* Pt3ZrTeSe7 in P3m1, #156, neutral Te-on-Se antisite defect (Te(Se)) (site 6 of 7), 36-atom cell: GFN1-xTB (tight binding) electronic density of states near the Fermi level (within about 0.4 eV) 0.576 states/eV per atom
* Sr2GaSbP in P21/m: DFT (r2SCAN) electronic density of states near the Fermi level (within about 0.2 eV) 0.379 states/eV per atom
* A15 V3Au: MS-B86bl electronic density of states near the Fermi level (within about 0.4 eV) 1.346 states/eV per atom
* Rh2Pt intermetallic in I4/mmm, #139, (100) surface, 9.5 Å film: r²SCAN+SOC computed band gap E_g 0.00 eV
* SrCuSF in P4/nmm: r²SCAN+D4 computed smallest valence-to-conduction band gap at the same k-point 2.099 eV; vs experiment: band gap = 3.1 eV
* Ca2SnO4 in Pbam, (100) surface, 5.7 Å film: hybrid DFT (HSE06) electron affinity 3.39 eV
* ZrSb in Cmcm, (010) surface, 15.6 Å film: DFT (PBEsol) work function 4.52 eV
* Sr2MnGe2O7 in P-421m, neutral O vacancy (site 3 of 3), 48-atom cell: r²SCAN+rVV10 net μ_spin per cell 20 Bohr magnetons, maximum local spin moment 4.220 Bohr magnetons
* Cu3Nb2O8 in P-1, (001) surface, 17.3 Å film: DFT (r2SCAN) (remark: not the ground state) magnetization M 0.23 μB per atom
* Cs2Hg3Se4 (cesium mercury selenide) in C2/m, #12, neutral Cs-site vacancy (V(Cs)), 36-atom cell, from the pure elements: PBEsol+D3(BJ) (remark: doubtful: it includes the strain energy of another functional's geometry) formation energy E_f 3.46 eV
* La2IrPt3Si4 (lanthanum iridium platinum silicide) in P-4m2, #115, Ga substitutional on Pt (Ga(Pt)) (4-fold site), 1 in 12: TM electronic density of states near the Fermi level (within about 0.4 eV) 0.473 states/eV per atom
* ZrTi6Ge4 (zirconium titanium germanide) in R-3m, #166: PET-OMat-S (machine-learned potential) bulk elastic modulus 122 GPa